Computed values

rhombohedral MoV2N3 (R32) by PBEsol -> C33 898.4 GPa, C44 242.3 GPa, ν_VRH 0.213, aggregate compressional wave velocity VP 9.805 km s⁻¹, shear sound speed (polycrystalline) 5.923 km s⁻¹, Debye temperature from elastic constants 941.6 K
monoclinic ScSb3Se2Te4 (Pm) by mTASK -> harmonic average of the effective mass of holes over crystal directions 0.255 m_e
LiNa2CuO2 (I4/mmm) by PBEsol -> lowest Γ-point phonon frequency excluding acoustic modes (imaginary reported as negative) 159.2 1/cm, mean high-frequency relative permittivity 3.946, polarization-averaged long-wavelength refractive index 1.986, birefringence Δn (ne − no) 0.166
1T-tantalum disulfide, -1.2% biaxial strain in the (0001) plane by r2SCAN+D3(BJ) -> atomic volume 19.0 Å³ per atom; vs experimental value: unstrained TaS2 (Fmm2): volume 35.06 Å³/atom (diffraction)
cubic ordered Mg0.75Cd0.25Se (P-43m) by PBEsol -> formation energy -1.05 eV atom⁻¹
hexagonal diamond silicon, -0.5% uniaxial strain along [0001] by WC (remark: without LO-TO splitting) -> maximum zone-center phonon frequency (no LO-TO splitting) 514 1/cm; vs experimental value: unstrained Si (4-layer polytype, P63/mmc): highest zone-centre phonon 516 cm⁻¹ (powder, Raman at room temperature)
monoclinic InAlSi2O7 (C2) by PBEsol -> shear sound speed (polycrystalline) 3.971 km s⁻¹, Debye temperature from elastic constants 600.9 K
cubic SnAu7 (Fm-3m) by rVV10 -> formation energy -0.01 eV atom⁻¹